DFT results

Q: What does revPBE give for GaAlO<sub>3</sub> [#8]?
A: The m<sub>h</sub>* (harmonic average over directions) is 3.930 m_e.

Task: estimate the PBEsol result for ordered Ta<sub>0.5</sub>Nb<sub>0.5</sub>C [#150].
Answer: mean atomic volume 12 Å³ per atom

Task: estimate the PBEsol result for CdMgZn2Se2S2 [P3m1] (2 + 2 superlattice).
Answer: mean atomic volume 23 Å³ per atom

Task: estimate the vdW-DF-cx result for a sheet of AsSbSe<sub>2</sub>Te (two layers, parallel, Se over Se) (remark: doubtful).
Answer: valence band maximum below the vacuum level 5.4 eV

Task: estimate the PBE result for Hg<sub>2</sub>PbGeO<sub>6</sub> [#148] (1 + 1 superlattice).
Answer: mean atomic volume 13 Å³ per atom

Q: What does optB86b-vdW give for LiAl<sub>3</sub> [#139] (remark: doubtful: it includes the strain energy of another functional's geometry)?
A: The E<sub>f</sub> is -0.1 eV/atom.

Q: What does PBE give for MnCrRhCo [P4/nmm] (1 + 1 superlattice)?
A: The net spin moment is 1.7 μB per atom.

Q: What does PET-OMAD-S (machine-learned potential) give for AlSb [F-43m]?
A: The compression modulus is 47 GPa.
When it is measured, the bulk modulus is 58.2 GPa (zincblende).

Task: estimate the PBE result for Ga<sub>6</sub>P<sub>5</sub>As [#8].
Answer: m<sub>h</sub>* (harmonic average over directions) 0.198 m_e

Task: estimate the PBE result for Au<sub>2</sub>Pd<sub>2</sub>In<sub>3</sub>Sn [#25].
Answer: mean atomic volume 21 Å³ per atom

Task: estimate the r2SCAN result for LiBiTe<sub>2</sub> [#141].
Answer: E<sub>f</sub> -0.6 eV/atom

Q: What does PBEsol give for hexagonal delafossite copper scandium oxide?
A: The lattice constant a is 3.201 Å, the length of lattice vector c is 11.30 Å, the crystallographic density D<sub>x</sub> is 4.653 g/cm^3, the mean nearest-neighbour distance is 1.888 Å and the mean nearest-neighbour (NN) distance of scandium for a coordination number of 6 is 2.106 Å.
As measured, it has a = 3.218, c = 11.405 Å (250 K, diffraction).

Q: What does LDA give for a sheet of BiSbSeTe<sub>2</sub> (two layers, parallel, Te over Bi) (remark: doubtful)?
A: The valence band maximum below the vacuum level is 5.7 eV.

Q: What does PET-OMAD-S (machine-learned potential) give for ordered Cs<sub>0.5</sub>Rb<sub>0.5</sub>CuS<sub>2</sub> [#12] (2 + 2 superlattice)?
A: The E<sub>f</sub> is -0.6 eV/atom.

Q: What does PBE+D3(BJ) give for a sheet of gallium monotelluride (two layers, turned 180°, Te over Ga)?
A: The theoretical energy band gap is 0.8 eV.

Q: What does PBEsol give for AgAlSeS [#24] (1 + 1 superlattice) (remark: doubtful)?
A: The m<sub>h</sub>* (harmonic average over directions) is 0.531 m_e.

Task: estimate the rSCAN result for a sheet of CrPI (two layers, parallel, P over Cr).
Answer: density of states within about 0.2 eV of the Fermi energy 0.443 states/eV per atom, spin polarization around the Fermi energy 99.89 % and maximum spin magnetic moment on a single atom 2.607 μ_B

Task: estimate the RPBE result for Cu2MnSnSe2S2 [P-421m] (2 + 2 superlattice).
Answer: net spin moment 0.6 μB per atom

Q: What does PBEsol give for ordered TaMo<sub>0.5</sub>W<sub>0.5</sub>N<sub>2</sub> [#187] (1 + 1 superlattice)?
A: The E<sub>f</sub> is -0.9 eV/atom.

Q: What does PBE give for NbCr<sub>2</sub>RuC<sub>2</sub> [#99]?
A: The net spin moment is 0.1 μB per atom.

Task: estimate the PBEsol result for TaGeSi [Fdd2].
Answer: density of states within about 0.4 eV of the Fermi energy 0.352 states/eV per atom

Task: estimate the PBE+D3(BJ) result for a sheet of InGaSSe.
Answer: lattice constant a 3.803 Å, mean nearest-neighbour distance 2.514 Å and vertical height h between the lowest and highest atoms 5.051 Å

Task: estimate the GFN1-xTB (tight binding) result for MoWS3Se [P3m1] (2 + 2 superlattice).
Answer: mean atomic volume 18 Å³ per atom

Q: What does SevenNet-l3i5 (machine-learned potential) give for Mg<sub>6</sub>O<sub>4</sub>SeS [#164] (1 + 1 superlattice)?
A: The mean atomic volume is 13 Å³ per atom.

Task: estimate the LDA result for MoGeSi [#107].
Answer: density of states within about 0.4 eV of the Fermi energy 0.177 states/eV per atom

Q: What does GW (G0W0@PBEsol) give for ordered Al<sub>0.5</sub>Ga<sub>0.5</sub>BP<sub>2</sub> [#156] (1 + 1 superlattice)?
A: The theoretical energy band gap is 1.0 eV.

Task: estimate the PBE result for ordered In<sub>0.5</sub>Al<sub>0.25</sub>Ga<sub>0.25</sub>P<sub>0.5</sub>As<sub>0.5</sub> [#6] (3 + 3 superlattice).
Answer: crystallographic density D<sub>x</sub> 4.468 g/cm^3, mean nearest-neighbour distance 2.468 Å, lattice constant a 7.157 Å, lattice constant b 12.40 Å, length of lattice vector c 7.165 Å and conventional-cell β 109.3 degrees

Q: What does PBE give for Ga2SbAs [P-4m2] (2 + 2 superlattice) (remark: doubtful: the k-mesh, or the interpolation on it, may be too coarse)?
A: The θ<sub>D</sub> from the mean sound velocity is 263.5 K.

Q: What does r2SCAN give for LaPd2GaSb [Pma2] (2 + 2 superlattice) (remark: doubtful: it includes the strain energy of another functional's geometry)?
A: The E<sub>f</sub> is -0.9 eV/atom.

Task: estimate the PBEsol result for ordered CsSn<sub>0.5</sub>Ge<sub>0.5</sub>Br<sub>3</sub> [#123] (2 + 2 superlattice) (remark: doubtful: differences from other cells or methods may come from unequal k-meshes, smearings or other settings).
Answer: mean atomic volume 36 Å³ per atom

Q: What does PBEsol give for HgZnSiSe2S2 [P-4] (2 + 2 superlattice)?
A: The E<sub>f</sub> is -0.5 eV/atom.

Task: estimate the PBEsol result for Co<sub>2</sub>Pt<sub>2</sub>CuNi [#31] (2 + 2 superlattice).
Answer: mean nearest-neighbour (NN) distance of copper for a coordination number of 12 2.598 Å